Formula; Symmetry; System; Functional; Remark; Result; observed
cubic Co4MnFe3; Im-3m; -; r2SCAN+rVV10; -; volume 11 Å3/atom; -
trigonal In4NP2Sb; P3m1; -; HSE06; -; volume 25 Å3/atom; -
cubic Zr6PdSb; Pm-3; keeping the Ti6PdSb lattice; rSCAN; doubtful; density of states within about 0.2 eV of the Fermi energy 0.503 states/eV per atom; -
rhombohedral In3GaAs3Sb; R3m; -; r2SCAN; without LO-TO splitting; maximum zone-center phonon frequency (no LO-TO splitting) 248 1/cm; -
cubic ZrAuCu4; F-43m; -; HISS; -; volume 14 Å3/atom; -
tetragonal MgZrNi2; P4/mmm; -; HSE06; -; θ_D from the mean sound velocity 356.3 K; -
wurtzite cadmium telluride; P6_3mc; +1% uniaxial deformation along [0001], cell otherwise fixed; LDA; -; "E_strained − E_unstrained 0.196 meV per atom; σ (uniaxial, tension positive) 0.782 GPa"; -
orthorhombic LiSi2Sb3; Imm2; -; PBEsol; -; softest optical mode frequency at q = 0 (negative if unstable) 21.03 1/cm; -
trigonal Ti3S2Se4; P3m1; -1% biaxial strain parallel to (0001); r2SCAN; -; density of states within about 0.2 eV of the Fermi energy 0.218 states/eV per atom; -
In2S3; R-3c; +1% biaxial strain in the (10-10) plane; r2SCAN; -; volume 23 Å3/atom; unstrained In2S3 (R-3c): volume 21.83 Å³/atom (diffraction)
orthorhombic indium(I) selenide; Cmcm; keeping the In2Te lattice; optB86b-vdW; -; density of states within about 0.2 eV of the Fermi energy 0.329 states/eV per atom; -
monoclinic Sr2MnZnO2Te2; Cm; -; r2SCAN; -; effective mass of electrons 1.25 m_e; -
cubic MgZn3Te4; P-43m; -; PBEsol; -; volume 29 Å3/atom; -
rhombohedral SnGe3Si2N8; R-3m; -; r2SCAN; doubtful: two programs disagree under PBEsol; ΔH_f -0.2 eV/atom; -
rhombohedral GaAlN2; R3m; -0.5% [11-20] uniaxial strain; r2SCAN; -; "E_strained − E_unstrained 0.310 meV per atom; σ (uniaxial, tension positive) -1.635 GPa"; -
tetragonal Au4CuGaAs; P4/mmm; -; r2SCAN; -; density of states within about 0.2 eV of the Fermi energy 0.332 states/eV per atom; -
monoclinic Sr2CrNbO6; C2/m; -; TASK; not the ground state; maximum local spin moment 2.793 μB; -
gamma-indium monoselenide; -; at a pressure of 3 GPa; LDA; -; volume 26 Å3/atom; -
tetragonal PtAg2Au; P4/mmm; -; LAK; doubtful: it includes the strain energy of another functional's geometry; mixing enthalpy with respect to Pm-3m PtAg3 and Pm-3m PtAu3 -49.40 meV per atom; -
monoclinic V4Mo2N3; C2; -; LDA; -; volume 11 Å3/atom; -
defect chalcopyrite CdGa2S4; I-4; -; HSE06@PBE; -; calculated band gap 3.3 eV; band gap 3.44 eV (single crystal, photoelectric measurements)
hexagonal LiSrP; P-6m2; +2.4% biaxial strain parallel to (11-20); sX-LDA; -; softest optical mode frequency at q = 0 (negative if unstable) 123.0 1/cm; -
hexagonal yttrium disilicide; P6/mmm; +1.6% [0001] uniaxial strain; r2SCAN; doubtful; E_strained − E_unstrained 1.920 meV per atom; -
PtRhCu2; Cmmm; -; HISS; -; "density of states within about 0.2 eV of the Fermi energy 0.614 states/eV per atom; average Fermi velocity 5.174 10⁵ m/s"; -
tetragonal Ti3Pt2Ga; P4/mmm; -; LDA; -; softest optical mode frequency at q = 0 (negative if unstable) 70.20 1/cm; -
BaAgBi; P63/mmc; -; r2SCAN; -; ΔH_f -0.8 eV/atom; -
orthorhombic Ca2Y2AgAuTe6; Amm2; -; r2SCAN; -; "harmonic mean of the directional hole effective masses 0.401 m_e; ω_max(Γ) of the simulation cell 178.9 1/cm; mixing enthalpy with respect to Cmcm CaYAgTe3 and Cmcm CaYAuTe3 -0.399 meV per atom"; -
YCuC2; Amm2; -; LDA; -; "density of states within about 0.2 eV of the Fermi energy 0.214 states/eV per atom; average Fermi velocity 5.477 10⁵ m/s"; -
Cs2AgAuTiS4; C222; at 1.5 GPa; r2SCAN; -; "softest optical mode frequency at q = 0 (negative if unstable) 29.26 1/cm; orientationally averaged electronic relative permittivity ε_r,∞ 5.155; orientationally averaged refractive index in the long-wavelength limit 2.271"; -
Sn3GeSe4; Cm; -; rVV10; -; ΔH_f -0.3 eV/atom; -
cubic Ba3AlO; Pm-3m; -; vdW-DF-C09; -; density of states within about 0.2 eV of the Fermi energy 0.924 states/eV per atom; -
cubic In4AsBi3; P-43m; keeping the Ga4AsBi3 lattice; HSE06; without LO-TO splitting; maximum zone-center phonon frequency (no LO-TO splitting) 250 1/cm; -